Calculated properties

With LDA, we obtain for BiSbS₃ in No. 12 a calculated VBM–CBM gap of 0.33 eV.

Calculations on Cu₄In₃AlO₈ in No. 10 (+0.5% strain applied along the [001] axis) with PBEsol yield a calculated VBM–CBM gap of 0.52 eV.

Calculations on TaW3 in Pm-3n with PBEsol yield an a-axis lattice constant of 5.086 angstrom, a density of 18.49 g cm⁻³, an average distance from each atom to its closest neighbor of 2.618 angstrom, a shortest W–X distance (X in the first shell) of 2.543 angstrom and a longest W bond length in the first coordination shell of 3.114 angstrom.

With PBEsol, we obtain for ZrHfO4 in I-4m2 an effective mass of electrons of 0.63 mₑ.

With SevenNet-l3i5+D3(BJ) (machine-learned potential), we obtain for KNaFeF₄ in No. 107 (+1% strain applied along the [001] axis) an energy difference ΔE with respect to the unstrained lattice of 0.329 meV per atom and a uniaxial stress (+ tensile, − compressive) of 0.685 GPa.

With PBE, we obtain for ZnSnO₃ in No. 148 (constrained to the ZnGeO₃ lattice) a hole effective mass m_h* harmonically averaged over directions of 1.816 mₑ.

With PBEsol, we obtain for alpha-BiF₃ a calculated VBM–CBM gap of 4.10 eV.

With PBEsol, we obtain for Cu₄ClI₃ in No. 8 a calculated VBM–CBM gap of 0.77 eV.

Calculations on SnC in No. 166 with LDA yield a density of 6.750 g cm⁻³, an average distance from each atom to its closest neighbor of 1.862 angstrom, an a-axis lattice constant of 3.509 angstrom, a c-axis lattice parameter of 18.09 angstrom and a mean distance between the tin site and the 3 closest atoms of 2.197 angstrom.

Measurements on unstrained AlSb (F-43m) find a smallest direct gap of 2.22 eV (300 K, optical). Calculations on cubic AlSb (+1.6% [110] uniaxial strain, lateral dimensions fixed) with PBEsol yield a calculated minimum vertical band gap of 1.078 eV.

In experiments on Ti (P63/mmc), a = 2.95 Å (α, hexagonal) and the density is 4.51 g/cm³ (α, hexagonal close-packed, 298 K). With PBEsol, we obtain for alpha-Ti in P63/mmc an a-axis lattice constant of 2.902 angstrom, a c-axis lattice parameter of 4.586 angstrom, a density of 4.753 g cm⁻³, an average distance from each atom to its closest neighbor of 2.840 angstrom and a minimum pair distance r_min around Ti sites of 2.840 angstrom.

Calculations on V₂Sn₃S₈Se₂ in No. 156 (-3% isotropic strain within the (0001) plane) with r2SCAN yield a calculated VBM–CBM gap of 0.00 eV.

When Sr2CrN3 (P-1) is measured, a = 5.718, b = 5.954, c = 6.659 Å (single crystal, 173 K, single-crystal X-ray diffraction, on the paper's own axes). With r2SCAN, we obtain for Sr₂CrN₃ in No. 2 (at 12 GPa) an a-axis lattice constant of 5.445 angstrom, a b lattice parameter of 5.780 angstrom, a c-axis lattice parameter of 6.475 angstrom, a density of 5.259 g cm⁻³, an average distance from each atom to its closest neighbor of 2.002 angstrom and a shortest N–X distance (X in the first shell) of 1.698 angstrom.

Calculations on NbW in Pm-3m with PBEsol yield a D(E) averaged from about 0.2 eV below to about 0.2 eV above E_F of 0.578 states/eV per atom, a mean Fermi speed of 8.311 10⁵ m/s, a Voigt–Reuss–Hill shear modulus of 87.68 GPa, a Hill-averaged Young's modulus of 235.5 GPa and an energy relative to the Cmmm phase of 8.50 meV per atom.

Calculations on V2S5 in Cmmm (at 1.5 GPa) with PBE yield a D(E) averaged from about 0.2 eV below to about 0.2 eV above E_F of 0.518 states/eV per atom, a spin polarization near the Fermi level of 16.33 % and a highest spin magnetic moment among all atomic sites of 0.599 μ_B.

With PBEsol, we obtain for Pb2HfTiO6 in P4mm (-1.6% biaxial strain in the (110) plane) a strain perpendicular to the (110) plane of 1.133 %.

Calculations on Mn2Cd2N in Cmmm with SCAN yield a net spin moment of 0.00 μ_B/atom.

With PBEsol, we obtain for ZrNbSi₂ in No. 6 a D(E) averaged from about 0.4 eV below to about 0.4 eV above E_F of 0.466 states/eV per atom.

As measured, CsH (Fm-3m) has a band gap of 4.4 eV (at zero pressure). Calculations on rock-salt CsH in Fm-3m with HSE03 yield a calculated minimum vertical band gap of 2.926 eV.

Calculations on AlMoN₂ in No. 166 with PET-OMAD-S (machine-learned potential) yield a B_0 of 310 GPa.

Calculations on HT-LiCoO₂ (biaxially strained by +3% in the (0001) plane, cell otherwise fixed) with vdW-DF2 yield an energy difference ΔE with respect to the unstrained lattice of 18.25 meV per atom and an average in-plane normal stress (+ tensile, − compressive) of 10.43 GPa.

As measured, Sn (I41/amd) has a Poisson's ratio of 0.36. Calculations on bct Sn in I4/mmm with PET-OMAD-S (machine-learned potential) yield an elastic stiffness coefficient c44 of 18.77 GPa and a polycrystalline Poisson's ratio ν (Hill average) of 0.428.

In the lab, AlP (zincblende, F-43m) shows a smallest direct gap of 3.63 eV (at zone centre, extrapolated to 0 K). Calculations on wurtzite AlP with GW (G0W0 from PBEsol) yield a calculated minimum vertical band gap of 3.331 eV.

In experiments on V5Si3 (P63/mcm), a = 7.121, c = 4.832 Å (hexagonal, stabilized by carbon, boron or nitrogen) and the density is 5.27 g/cm³ (hexagonal, Mn5Si3 type, phase marked (C) in the table). Calculations on hexagonal V₅Si₃ with PBEsol yield an a-axis lattice constant of 7.054 angstrom, a c-axis lattice parameter of 4.779 angstrom, a density of 5.466 g cm⁻³ and an average distance from each atom to its closest neighbor of 2.427 angstrom.